Computed values

Crystal	Space group	Case	Theory	Remark	Result	measured
rhombohedral InGa3O6	R3	+1.5% isotropic strain within the (0001) plane	WC	-	hole mass (harmonic mean over directions) 1.808 m_e	-
SrHfZn4Sb4	P2/m	-	MACE-MPA-0 (machine-learned potential)	doubtful: it relaxed to a cell whose proportions differ from the given one's by over 8%; without LO-TO splitting	highest zone-center phonon frequency 173 cm-1	-
cubic MgEu4Pt	F-43m	-	PBE+U	-	net magnetic moment 4.92 μB/atom	-
monoclinic NaLiGe2Ta2O10	C2	pressurized to 8 GPa	PBEsol	-	lattice constant a 6.268 Å; lattice constant b 8.844 Å; lattice constant c 7.179 Å; density 6.322 g/cm³; mean distance to the nearest neighbour 1.834 Å; shortest distance from Ta to its first shell of neighbours 1.930 Å	-
α-quartz GeO2	P3_221	-	PET-OMat-S (machine-learned potential)	-	volume 14.4 Å³/atom	volume = 13.53 Å³/atom (diffraction)
hexagonal TiAs	P6_3/mmc	-	PET-MAD-S 1.6 (machine-learned potential)	-	volume 17.3 Å³/atom	-
monoclinic HfCoNiSi2	C2	-	PET-OMat-S (machine-learned potential)	-	bulk modulus 179 GPa	-
LaCuSTe	P21/c	+1.5% biaxial strain in the (010) plane, other dimensions held	HSEsol	-	computed band gap 1.06 eV	-
monoclinic SbNbO4	P2_1/c	-	LDA	-	computed band gap 2.16 eV	SbNbO4 (Pna21): band gap = 3.1 eV (powder, diffuse reflectance)
monoclinic In3AlN4	Cm	-0.75% isotropic strain within the (001) plane	TPSS	-	computed smallest direct gap 0.241 eV	-
rhombohedral BaMgSe2	R-3m	pressurized to 4 GPa	PBE+D4	doubtful; without LO-TO splitting	highest zone-center phonon frequency 339 cm-1	-
orthorhombic TaVAsP	Imm2	-	PBE	-	volume 15.7 Å³/atom	-